Cs5SbI2 in P4/mmm
functional: optB86b-vdW
net spin moment: 0.00 μB/atom

IrBe2 in P-62m
functional: PBE
theoretical density: 10.70 g/cm3
cohesive energy E_c: 5.23 eV atom⁻¹
electronic density of states at the Fermi level N(E_F): 0.22 per eV per atom

BaCaFe2O5 in P4/mmm
functional: r²SCAN
volume per atom: 12.6 A^3/atom

SrLaH6 in R-3m
functional: r²SCAN
theoretical density: 4.20 g/cm3
energy relative to competing phases: 140 meV atom⁻¹
cohesive energy E_c: 2.92 eV atom⁻¹
electronic density of states at the Fermi level N(E_F): 0.11 per eV per atom

LaTcGe in P4/nmm
functional: r²SCAN
volume per atom: 22.7 A^3/atom

Mn2FeWO6 in R3
functional: r²SCAN
net spin moment: 0.00 μB/atom

VRe2O8 in P-3m1
functional: r²SCAN+rVV10
E_form: -1.94 eV atom⁻¹

Ti3BC in R-3m
functional: r²SCAN
volume per atom: 12.3 A^3/atom

NaSb4F13 in P1, gap: HSE06, wavelength: 589, thickness: 500
functional: r²SCAN+D3 with independent particles and HSE06's gap, where absorption reaches 1 per μm
remark: by direct transitions alone, 0.31 eV above the indirect gap
optical absorption edge taken at α = 1 μm⁻¹: 5.97 eV

HgTe in Pnma
functional: r²SCAN
E_form: -0.12 eV atom⁻¹
lab value: HgTe (F-43m): formation enthalpy = -33.9 kJ/mol (298 K)

LaFe3Si2 in P6/mmm
functional: r²SCAN
theoretical density: 6.48 g/cm3
energy relative to competing phases: 155 meV atom⁻¹
cohesive energy E_c: 4.84 eV atom⁻¹
electronic density of states at the Fermi level N(E_F): 0.65 per eV per atom

LiAuF4 in C2/c
functional: r²SCAN
volume per atom: 13.4 A^3/atom
lab value: volume = 12.22 Å³/atom (diffraction)

Heusler MgNi2Sn
functional: the RPA on formation and cohesion (on PBEsol's orbitals)
remark: from white Sn
ACFDT-RPA formation energy: -0.31 eV atom⁻¹

Lu2Te3 in Fddd
functional: r²SCAN
E_form: -1.56 eV atom⁻¹

SnReF8 in P4/mmm, transition: Néel
functional: r²SCAN linear response
Curie-Weiss temperature from linear response: -481 K
magnon band width W_mag (linear-response method): 98 meV
linear-response magnon speed: 42.0 km s⁻¹

YbBrF in P4/nmm
functional: r²SCAN
electronic dielectric permittivity ε_el (r2SCAN meta-GGA): 4.09